{"formula": "Tl3MnSb2Se6", "sg": "C2/m", "xc": "r2SCAN+rVV10", "site-resolved magnetic moment (Mn) [μB]": 4.23}
{"formula": "C10H22Cl4Cu2N2", "sg": "P2_1/c", "xc": "r2SCAN+rVV10", "valence-band separation E_v1 − E_v2 [eV]": 0.00}
{"formula": "Sr3LaNb3O12", "sg": "R3", "xc": "r2SCAN meta-GGA", "shear elastic modulus [GPa]": 62.7, "E-modulus [GPa]": 162, "negative ratio of transverse to axial strain": 0.29, "volumetric mass density [g/cm3]": 5.71, "B [GPa]": 125, "universal anisotropy factor A_U": 0.58}
{"formula": "K2AsH", "sg": "Cmcm", "xc": "r2SCAN+rVV10", "E_f [eV per atom]": -0.48}
{"formula": "Li15(NH)7(NH2)", "sg": "Pc", "xc": "r2SCAN meta-GGA", "volume [Å³/atom]": 7.9}
{"formula": "TiFeCuSn", "sg": "F-43m", "xc": "r2SCAN meta-GGA", "wavelength of the reflectance dip [nm]": 610, "dip reflectance [%]": 44}
{"formula": "Na3Pa2ZrTe6", "sg": "C2/m", "xc": "HSE06 hybrid DFT", "calculated band gap [eV]": 0.23}
{"formula": "LaMgPt2Al", "sg": "I-4m2", "xc": "r2SCAN meta-GGA", "real permittivity ε′ at 633 nm": -8.4, "imaginary part of the relative permittivity at 633 nm": 12}
{"formula": "SrAg2InSn", "sg": "Imm2", "xc": "r2SCAN meta-GGA", "CIELAB lightness": 80, "a*": -7, "b* value": -3, "chroma (C*_ab)": 7}
{"formula": "Os2Ge3", "sg": "Pbcn", "measured": "volume = 14.96 Å³/atom (diffraction)", "xc": "r2SCAN meta-GGA", "volume [Å³/atom]": 15.4}
{"formula": "Pd2Pt8Sb", "sg": "C2/m", "xc": "r2SCAN meta-GGA", "(ρλ)_max (worst transport axis) [×10⁻¹⁶ Ω m²]": 13.1}
{"formula": "YCu2In3", "sg": "P6/mmm", "xc": "r2SCAN meta-GGA", "R(450 nm) [%]": 58, "R(550 nm) [%]": 62, "R(633 nm) [%]": 65, "R(650 nm) [%]": 65}
{"formula": "Rb3Ag2NpBr9", "sg": "P-3m1", "xc": "r2SCAN+U", "E_f [eV per atom]": -1.47}
{"formula": "CoPt2Cu", "sg": "R-3m", "xc": "r2SCAN meta-GGA", "interband contribution to ε_2 at 3 eV": 13, "interband contribution to ε_2 at 5 eV": 5.2}
{"formula": "NaCd2AlS4", "sg": "I-42m", "xc": "HSE06 hybrid DFT", "calculated direct band gap [eV]": 3.11, "calculated SOC-corrected band gap [eV]": 3.06}
{"formula": "Ca2PtSnO6", "sg": "P2_1/c", "xc": "r2SCAN meta-GGA", "band-gap shift per unit pressure [meV/GPa]": 24.7, "calculated dE_g/d ln V [eV]": -4.31, "calculated hydrostatic deformation potential of the lowest direct gap (dE/d ln V) [eV]": -4.31, "B [GPa]": 175}
{"formula": "SrAuCd", "sg": "Pnma", "xc": "r2SCAN meta-GGA", "shear elastic modulus [GPa]": 19.0, "E-modulus [GPa]": 50.7, "negative ratio of transverse to axial strain": 0.34, "volumetric mass density [g/cm3]": 8.43, "B [GPa]": 51.1, "universal anisotropy factor A_U": 0.57}
{"formula": "La3Ni4Al2", "sg": "C2/m", "xc": "r2SCAN meta-GGA", "main component V_zz of the EFG tensor at Al [×10²¹ V/m²]": 3.01, "EFG asymmetry (Al)": 0.33, "magnitude of e²qQ/h at the Al site [MHz]": 10.7, "highest Al NQR frequency [MHz]": 3.14}
{"formula": "Ba2Pd6InSi", "sg": "R-3m", "xc": "r2SCAN meta-GGA", "volumetric mass density [g/cm3]": 7.77}
{"formula": "AgSb5", "sg": "Cmmm", "xc": "r2SCAN+rVV10", "bare plasma frequency ω_pl [eV]": 7.63, "Fermi-surface rms average of v_F [×10⁵ m/s]": 12.7, "λ × ρ_0 [×10⁻¹⁶ Ω m²]": 11.6, "lowest Drude plasma frequency [eV]": 7.40, "highest plasma frequency ω_p in any direction [eV]": 7.88, "figure of merit ρλ along the optimal transport axis [×10⁻¹⁶ Ω m²]": 10.9}
{"formula": "BaGdF5", "sg": "C2/c", "xc": "r2SCAN meta-GGA", "average QTAIM atomic volume of Ba [Å³]": 23.2, "average QTAIM atomic volume of Gd [Å³]": 13.6, "average QTAIM atomic volume of F [Å³]": 14.2}
{"formula": "LaNi4Al8", "sg": "I4/mmm", "xc": "r2SCAN meta-GGA", "volume [Å³/atom]": 14.7}
{"formula": "Ra5SnI5", "sg": "C2/m", "xc": "r2SCAN+rVV10", "DOS at E_F with SOC [per eV per atom]": 0.37}
{"formula": "Rb2SiTeSe2", "sg": "C2/m", "xc": "r2SCAN+rVV10", "E_f [eV per atom]": -1.03}
{"formula": "RaCeBr4", "sg": "C2/c", "xc": "HSE06 hybrid DFT", "calculated direct band gap [eV]": 0.98}
{"formula": "Sr2MnSnO6", "sg": "Fm-3m", "xc": "HSE06 hybrid DFT", "calculated band gap [eV]": 2.07}
{"formula": "Cs2ZnCoO4", "sg": "Fddd", "xc": "HSE06 hybrid DFT", "calculated band gap [eV]": 3.00}
{"formula": "BaRuSn4", "sg": "I4/mcm", "xc": "r2SCAN meta-GGA", "real permittivity ε′ at 633 nm": 5.6, "imaginary part of the relative permittivity at 633 nm": 9.9}
{"formula": "LaPt3In2", "sg": "Pnma", "xc": "r2SCAN meta-GGA", "bare plasma frequency ω_pl [eV]": 3.28, "Fermi-surface rms average of v_F [×10⁵ m/s]": 4.85, "λ × ρ_0 [×10⁻¹⁶ Ω m²]": 24.3, "lowest Drude plasma frequency [eV]": 2.23, "highest plasma frequency ω_p in any direction [eV]": 4.42, "figure of merit ρλ along the optimal transport axis [×10⁻¹⁶ Ω m²]": 14.1}
{"formula": "Y2Ti2O5S2", "sg": "I4/mmm", "measured": "band gap = 1.9 eV, band gap = 1.9 eV (Ruddlesden-Popper type layered perovskite, tetragonal, powder, UV-vis diffuse reflectance spectroscopy)", "xc": "HSE06 hybrid DFT", "calculated direct band gap [eV]": 1.96, "calculated SOC-corrected band gap [eV]": 1.92}
{"formula": "Ca3ZnAl4", "sg": "Pmmn", "xc": "r2SCAN meta-GGA", "wavelength of the reflectance dip [nm]": 440, "dip reflectance [%]": 52}
{"formula": "CaLaCr2O6", "sg": "Pmn2_1", "xc": "r2SCAN+U", "E_f [eV per atom]": -2.92}